First-principles data

| Crystal | Symmetry | Case | measured | Method | Remark | Calculated smallest valence-to-conduction band gap at the same k-point [eV] |
|---|---|---|---|---|---|---|
| CdSnO3 (cadmium metastannate) | C2/m, monoclinic | - | CdSnO3 (Pnma): band gap 3.0 eV (powder) | r²SCAN | - | 1.078 |
| wurtzite GaN | P63mc | +2% uniaxial strain along [1-100], other dimensions held | unstrained GaN (hexagonal, P63mc): band gap 3.5 eV (0 K) | HSE06@PBE | - | 2.742 |
| MgAgAs-type LuAuSn | - | 1 GPa | - | r²SCAN | doubtful: the gap is so narrow that the bands may be crossed or inverted | 1.139 |
| WMoSSe3 | P3m1, trigonal | - | - | HSE | - | 2.037 |
| WSSe | P-6m2, hexagonal | - | WSSe (alloy, P63/mmc): optical gap 1.77 eV (1 layer, micro-photoluminescence peak) | r²SCAN | - | 1.098 |
| magnesium metasilicate perovskite | - | - | MgSiO3 (enstatite, Pbca): band gap 8.8 eV (300 K, normal-incidence specular reflectance) | PW91 | - | 5.963 |
| Ge3SiO8 | P2, monoclinic | -2.25% (100) biaxial strain, out-of-plane dimension fixed | - | HSE06@PBE | - | 5.229 |
| RbAu3PI | P3m1, trigonal | - | - | GW (G0W0 from PBE) | - | 0.750 |
| scandium indium gallium nitride ScIn2GaN4 | Cm, monoclinic | (001)-plane biaxial strain: -0.5% | - | GGA-PBEsol | - | 0.993 |
| ZnGeI6 | - | sheet | - | PBE0@PBE | - | 1.832 |
| quartz (silica) | P3221, trigonal | - | SiO2 (P42/mnm): optical gap 8.75 eV (single crystal, 290 K, optical absorption threshold) | GGA-PBEsol | - | 5.992 |
| GeSe (germanium selenide) | - | 2D form, uniaxial strain ε_xx = +1.6%, x ∥ shortest lattice vector | - | HSE06@PBE | - | 1.251 |
| sodium palladium carbide Na2PdC2 | P-3m1, trigonal | - | smallest direct gap 2.09 eV (powder, diffuse reflectance) | DFT-LDA | - | 0.760 |
| lead titanium tin oxide Pb2TiSnO6 | I4/m, tetragonal | +1% (110) biaxial strain, out-of-plane dimension fixed | - | DFT-LDA | - | 2.204 |
| CaBaHfZrO6 | Pm | +2% uniaxial strain along [100] | - | HSE06@PBE | - | 5.616 |
| barium strontium oxide Ba4SrO5 | I4/mmm, tetragonal | - | - | HSE | - | 3.525 |